First-principles data

compound & space group & system & theory & remark & result & measured \\
\hline
NdBiTe & P4/nmm & - & r2SCAN meta-GGA & - & electron spin polarization in an energy window around EF 57.66 %; maximum local spin moment 2.807 μ_B & - \\
kagome iron monogermanide & - & under uniaxial strain of +1.5% in the [0001] direction & MACE-MPA-0 (machine-learned potential) & - & cell volume per atom 14.4 Å³ per atom & unstrained FeGe (P213): volume 12.89 Å³/atom (diffraction) \\
Ti3Te2Se & C2/m, No. 12 & - & rev-vdW-DF2 & - & heat of formation -0.84 eV atom⁻¹ & - \\
calcium-ferrite-type CaGa2O4 & - & - & HSE06 hybrid DFT & - & calculated bandgap 5.01 eV & - \\
beta-SnSe & Cmcm & +1% uniaxial strain along [001] & rev-vdW-DF2 & - & calculated smallest direct gap 0.335 eV & unstrained SnSe (Pnma): smallest direct gap 1.3 eV \\
Si2H2Cl4 & P2_1/c, No. 14 & - & HSE06 hybrid DFT & doubtful & directionally averaged hole effective mass (harmonic mean) 6.442 m_0 & - \\
K2ScTlCl6 & R3 & R3 order with 100% unlike pairs & HSE06 hybrid DFT & - & cell volume per atom 32.5 Å³ per atom & - \\
elemental nitrogen & C2/m, No. 12 & under 2 GPa pressure & HSE06+D3 & - & calculated smallest direct gap 9.425 eV & N2 (Pa-3): optical gap 8.5 eV (film, 6 K, VUV absorption) \\
nickel gold antimonide Ni5Au2Sb & I4/mmm, No. 139 & - & DFT (PBEsol) & - & cell volume per atom 13.1 Å³ per atom & - \\
strontium ruthenium oxide SrRu2O6 & P-31m, No. 162 & - & PET-OMAD-S (machine-learned potential) & - & Voigt–Reuss–Hill shear modulus 39.28 GPa; Young's modulus E in the Hill approximation 103.9 GPa; elastic stiffness constant C11 227.3 GPa; elastic stiffness constant C12 141.5 GPa; elastic stiffness constant C13 54.78 GPa; elastic stiffness constant C33 85.92 GPa & - \\
C10H15N3O8 & P1 & - & r²SCAN+D3(BJ) & - & calculated bandgap 4.72 eV & - \\
ScInCS & P2/m, No. 10 & - & DFT (PBEsol) & - & average DOS within approximately ±0.2 eV of the Fermi level 0.148 states/eV per atom & - \\
Cu-Hg-Al compound Cu5Hg2Al & I4/mmm, No. 139 & - & MACE-MPA-0 (machine-learned potential) & without LO-TO splitting & top zone-centre optical mode 276 cm^-1 & - \\
calcium cobalt niobium oxide Ca3CoNb2O9 & P-3m1, No. 164 & - & r2SCAN meta-GGA & - & total magnetic moment per atom 0.20 Bohr magnetons per atom & - \\
sodium manganese tin oxide Na2MnSnO4 & P2/m, No. 10 & FM state & DFT (PBEsol) & - & cell volume per atom 11.9 Å³ per atom & - \\
strontium tin telluride SrSn2Te3 & P-3m1, No. 164 & - & rVV10+SOC & - & directionally averaged hole effective mass (harmonic mean) 0.146 m_0; Voigt–Reuss–Hill shear modulus 22.43 GPa; Young's modulus E in the Hill approximation 56.26 GPa; elastic stiffness constant C11 65.69 GPa; elastic stiffness constant C12 17.95 GPa & - \\
Zr-Zn-Pb-Al compound ZrZnPbAl & Pmmm, No. 47 & ε_biax = -2.4% in the (001) plane, all other strains zero & LDA (VWN) & doubtful & average band velocity magnitude at EF 5.785 10⁵ m/s & - \\
Ti-Pd-Pt compound Ti4Pd3Pt & Fmm2, No. 42 & - & SOGGA & - & average DOS within approximately ±0.2 eV of the Fermi level 1.119 states/eV per atom & - \\
Ti-Fe-Ag compound Ti3Fe2Ag & P4/mmm, No. 123 & - & r2SCAN meta-GGA & - & volumetric mass density 7.079 g/cm^3; average nearest-neighbor distance ⟨dNN⟩ 2.590 Å; unit-cell parameter a 2.893 Å; unit cell dimension c 10.18 Å; mean bond length between the Ag site and its 12 nearest neighbours 2.922 Å & - \\
Sc5InN6 & P4/mmm & - & PET-MAD-S 1.6 (machine-learned potential) & - & heat of formation -1.84 eV atom⁻¹ & - \\
HfTiNi2Si2 & R3m & -1.5% biaxial strain in the (0001) plane & HSE06 hybrid DFT & - & calculated smallest direct gap 1.514 eV; directionally averaged hole effective mass (harmonic mean) 0.681 m_0; energy difference ΔE with respect to the unstrained lattice 8.223 meV atom⁻¹; mean in-plane stress σ∥ (positive = tensile) -5.508 GPa & - \\
MgNiGaO4 & Imma & - & DFT (PBEsol) & - & calculated bandgap 0.00 eV & - \\
CaNaAuGeS4 & C2, No. 5 & - & DFT (PBEsol) & doubtful & me* 0.59 m_0 & - \\
Hf2VS2Se4 & P-3m1, No. 164 & under uniaxial strain of +0.8% in the [0001] direction & r²SCAN+rVV10 & - & calculated bandgap 0.00 eV & - \\
ZrNH & F-43m, No. 216 & - & SevenNet-l3i5 (machine-learned potential) & - & cell volume per atom 10.8 Å³ per atom & - \\
SrCu2GeS4 & P3221 & - & DFT (PBEsol) & - & heat of formation -0.84 eV atom⁻¹ & - \\
Pb2LaTaO6 & R-3 & - & SOGGA & - & elastic stiffness constant C33 138.9 GPa; elastic stiffness constant C44 48.94 GPa; νH 0.328; longitudinal wave velocity of the polycrystalline aggregate 4.214 km s⁻¹; transverse elastic wave velocity in the polycrystal 2.131 km s⁻¹; θD^el 287.2 K & - \\
CaPbTl2Se2Cl2 & R3m, No. 160 & - & DFT-LDA & - & me* 0.52 m_0 & - \\
Eu-Pd-Cu-Zn compound Eu4PdCuZn2 & P-6m2, No. 187 & - & r²SCAN+D3(BJ) & without LO-TO splitting & top zone-centre optical mode 220 cm^-1 & - \\
Ru2Pt2PdMn2Ni & C2/m, No. 12 & - & N12 & - & total magnetic moment per atom 0.72 Bohr magnetons per atom & - \\
AlGa3S4Cl4 & Cm, No. 8 & - & DFT-LDA & - & cell volume per atom 22.1 Å³ per atom & - \\
beryllium zinc sulfide Be2Zn3S5 & R3m, No. 160 & under uniaxial strain of +2.4% in the [0001] direction & DFT (PBEsol) & - & calculated bandgap 2.51 eV & - \\